According to r2SCAN+rVV10, tetragonal CsMgHF$_{2}$ (#123) has a net moment of 0.00 μB/atom.
According to r2SCAN+rVV10, hexagonal KCuSe (#194) has a volume of 23.5 Å³/atom. In the lab, it shows a volume of 24.06 Å³/atom (diffraction).
According to r2SCAN+rVV10, averaged at 300 K, VSbO5 (P21/m) has a mean hole mass of 5.20 mₑ.
According to r2SCAN+rVV10, TcIrB4 (Pmma) has an energy of formation of -0.30 eV/atom.
According to r2SCAN, tetragonal LaRhSiH (#129) has a volume of 16.9 Å³/atom.
At the r2SCAN+rVV10 level, tetragonal lithium tetrahydridoborate (LiBH$_{4}$) (#82) shows a volume of 8.2 Å³/atom.
According to r2SCAN, orthorhombic RhAsS (#29) has a density of 7.11 g/cm³, an energy above competing phases of -176 meV/atom and a cohesive energy of 4.50 eV/atom. In the lab, RhAsS (pyrite-type derivative) shows a density of 7.22 g/cm³ (298 K, X-ray density).
At the the Hubbard-I limit (on PBEsol, with multiplets scaled to measurement) level, Yb3Rh3Ga8 (Immm) shows a f ion's valence in the Hubbard-I limit of 3 and an energy to bring an electron from the filled bands into the f shell, in the Hubbard-I limit of 0.3 eV.
According to r2SCAN, tetragonal anhydrous sodium alum (NaAl(SO$_{4}$)$_{2}$) (#81) has a volume of 14.3 Å³/atom.
At the r2SCAN+rVV10 level, tetragonal RbBi$_{3}$O$_{4}$Cl$_{2}$ (#123) shows a volume of 19.6 Å³/atom.
According to r2SCAN, of the electrons alone, at long wavelengths, orthorhombic K$_{2}$AuSb (#63) has a birefringence of 0.736 and a refractive index of 2.644.
According to PBE, orthorhombic PaRhGa$_{2}$ (#63) has a volume of 18.3 Å³/atom.
At the r2SCAN level, monoclinic SrBi$_{2}$Al$_{2}$O$_{7}$ (#12) shows a static permittivity of 31.7.
At the r2SCAN level, cubic NaAuBi (#216) shows an energy of formation of -0.31 eV/atom.
At the r2SCAN level, BaAgAuSb2 (P4/nmm) shows a net moment of 0.00 μB/atom.
According to PET-OMAD, quasi-harmonic to first order (on a structure that the potential relaxed and DFT didn't), hexagonal CaAgGe (#189) has a mean linear thermal expansion at 300 K by a learned potential of 25.8 10⁻⁶/K, a mean Grüneisen parameter at 300 K by a learned potential of 2.45, a thermal expansion along a at 300 K by a learned potential of -19.8 10⁻⁶/K, a thermal expansion along b at 300 K by a learned potential of -19.8 10⁻⁶/K and a thermal expansion along c at 300 K by a learned potential of 117.0 10⁻⁶/K.